Simulation summary

Within r2SCAN+D3(BJ), trigonal CdZn₂Te₃ [P3m1] is found to have a bulk modulus K of 48 GPa.
orthorhombic In₅PS₄Cl₂ [Amm2] was studied in revPBE, where its hole effective mass (harmonic mean over directions) equals 0.479 mₑ.
Within PET-OMAD-S (machine-learned potential), orthorhombic HfVSiGe [Pmm2] is found to have a ΔHf of -0.33 eV/atom.
Within DFT-PBEsol, a 2D sheet of V₂S₃Se is found to have an electronic DOS in a window of about ±0.2 eV centered on the Fermi energy of 0.660 states/eV per atom, a spin polarization near the Fermi level of -5.80 % and a maximum atom-resolved spin moment of 0.352 Bohr magnetons.
monoclinic SnGe₆Si [Cm] was studied in DFT-PBEsol, where its a equals 15.10 angstrom, its b-axis length equals 4.062 angstrom, its c equals 7.033 angstrom, its density ρ equals 5.060 g/cm³, its mean nearest-neighbor separation equals 2.459 angstrom and its lattice parameter β (conventional cell) equals 117.5 deg.
orthorhombic MnFeCoNi₅ [Pmmm] was studied in SevenNet-0 (machine-learned potential), where its ΔHf equals -0.03 eV/atom.
Within DFT-PBEsol, LiInAuSn [F-43m] (remark: doubtful) is found to have a mean Fermi speed of 8.716 10⁵ m/s.
tetragonal CaPd₂Ge₂ [I4/mmm] was studied in DFT-PBEsol, where its cell volume per atom equals 18.4 Å³/atom.
Within vdW-DF-cx+U, monoclinic La₂MnSnO₆ [C2/m] is found to have a maximum atom-resolved spin moment of 4.556 Bohr magnetons.
Within MACE-MPA-0 (machine-learned potential), tetragonal LaIn₂Sn [P4/mmm] (+1.5% biaxial strain in the (110) plane) is found to have a cell volume per atom of 28.1 Å³/atom.
tetragonal MnFeCo [I4mm] was studied in DFT-PBEsol (remark: doubtful: it includes the strain energy of another functional's geometry), where its ΔHf equals 0.04 eV/atom.
Ag [Im-3m] was studied in DFT (LDA), where its cell volume per atom equals 16.4 Å³/atom. In the lab, Ag (Fm-3m) shows a volume of 16.87 Å³/atom (diffraction).
Ti2SiGeO8 [Immm] (+1.5% biaxial strain in the (001) plane, other dimensions held) was studied in DFT-r2SCAN, where its electron effective mass m* equals 0.71 mₑ.
tetragonal Mg₂SSe [P4̄m2] was studied in DFT-HSE06, where its theoretical smallest valence-to-conduction band gap at the same k-point equals 3.745 eV.
rhombohedral Hf₂AuAl₃ [R3̄m] was studied in DFT-PBEsol, where its theoretical band-gap energy equals 0.00 eV.
Within DFT-PBEsol, orthorhombic MgY₂NiAg [Cmmm] is found to have a cell volume per atom of 21.5 Å³/atom.
orthorhombic H₂Hg₂SiO₅ [Imm2] was studied in DFT-PBEsol, where its theoretical band-gap energy equals 0.88 eV.
Cd2HgF6 [P-3m1] was studied in PBE0@PBE, where its theoretical band-gap energy equals 4.73 eV.
Within SevenNet-0 (machine-learned potential), cubic CaPb₃ [Pm3̄m] (remark: without LO-TO splitting) is found to have a maximum zone-center phonon frequency (no LO-TO splitting) of 81 1/cm.
Within DFT-PBEsol, monoclinic NaFeO₂ (sodium ferrite) [C2/m] (-1% biaxial strain in the (001) plane) (remark: doubtful) is found to have a b-axis length of 2.921 angstrom.
VMnNi6 [Pmm2] was studied in DFT-PBEsol, where its a equals 4.013 angstrom, its b-axis length equals 4.960 angstrom, its c equals 4.312 angstrom, its density ρ equals 8.861 g/cm³, its mean nearest-neighbor separation equals 2.460 angstrom and its minimum first-shell distance around Ni equals 2.457 angstrom.
layered perovskite Sr₂MoO₄ (at 6 GPa) was studied in DFT-PBEsol, where its theoretical band-gap energy equals 0.00 eV. Experiment gives Sr2MoO4 (I4/mmm) at ambient pressure a band gap of 0 eV (a metal, no gap).
rock-salt ScN [Fm-3m] was studied in DFT-HSE06, where its theoretical band-gap energy equals 0.93 eV. Experimentally, it has a band gap of 0.9 eV.
Within DFT-PBEsol, monoclinic Sc₅AlIn₂N₈ [P2] (-2.25% biaxial strain in the (001) plane) (remark: doubtful) is found to have a strain energy per atom of 17.93 meV/atom.